Computed values

SnSi4Ge5 (I-4m2), (001)-plane biaxial strain: +1.5% by r2SCAN -> conduction-band effective mass 0.28 m_e
wurtzite GaN (P63mc), +1.5% shear strain between [1-100] and [0001] by mBJ -> calculated lowest direct bandgap 3.100 eV [experiment: unstrained GaN (hexagonal, P63mc): band gap 3.5 eV (0 K)]
MnFe2Co2Ni7 (Pmmm) by MACE-MPA-0 (machine-learned potential) -> V/N 11.3 Å^3/atom
YSb3Te6, two-dimensional (2D) nanosheet by PBEsol -> average distance from each atom to its closest neighbor 2.966 Å, vertical distance between the top and bottom atoms 7.371 Å, a 4.239 Å, b-axis length 7.402 Å, mean Y-site bond distance (CN = 6) 3.057 Å
ZrSn3S8, two-dimensional (2D) nanosheet, uniaxial ΔL/L_0 = +0.75% along the in-plane direction orthogonal to a shortest lattice vector by PBE0@PBE -> calculated E_gap 2.29 eV
GeBi2Se2Te2, two-dimensional (2D) nanosheet by PBE (remark: doubtful) -> E_vac − E_CBM 5.55 eV
FeBiSbTe4, two-dimensional (2D) nanosheet by PBE -> mean density of states in a window of roughly ±0.2 eV centred on E_F 0.580 states/eV per atom, spin polarization around the Fermi energy -57.56 %, largest local spin magnetic moment μ_spin 3.300 Bohr magnetons
RhCu2Al6 (P2/m) by LDA -> calculated E_gap 0.00 eV
clinopyroxene CaCoSi2O6, uniaxial strain ∥ [010]: -1% by PBEsol -> V/N 10.9 Å^3/atom [experiment: unstrained CaCoSi2O6 (C2/c): volume 11.09 Å³/atom (diffraction)]
Li2PbNBi (P4mm) by PBEsol -> V/N 19.0 Å^3/atom
cubic SrTiO3, lattice fixed to that of BaTiO3 by r2SCAN -> average distance from each atom to its closest neighbor 2.164 Å, mean Sr-site bond distance (CN = 12) 2.827 Å
MnFeCo3Ni3 (R-3m), (0001)-plane biaxial strain: -0.8% by SevenNet-0 (machine-learned potential) -> V/N 11.0 Å^3/atom
HfZrSe4, two-dimensional (2D) nanosheet, +2% in-plane biaxial strain by HSE06@PBE -> calculated lowest direct bandgap 1.523 eV
Zr10MnSnAs4 (I422) by PBE -> ΔE_f -0.71 eV per atom
CsCl-type LiAg (Pm-3m) by PBEsol -> crystal density 6.342 g cm⁻³, average distance from each atom to its closest neighbor 2.693 Å, a 3.109 Å, mean Li-site bond distance (CN = 8) 2.693 Å [experiment: density 5.99 g/cm³ (CsCl type), a = 3.174 Å (cubic)]
Li2TaNbO6 (R3), under 7.5 GPa by rev-vdW-DF2 -> calculated lowest direct bandgap 4.090 eV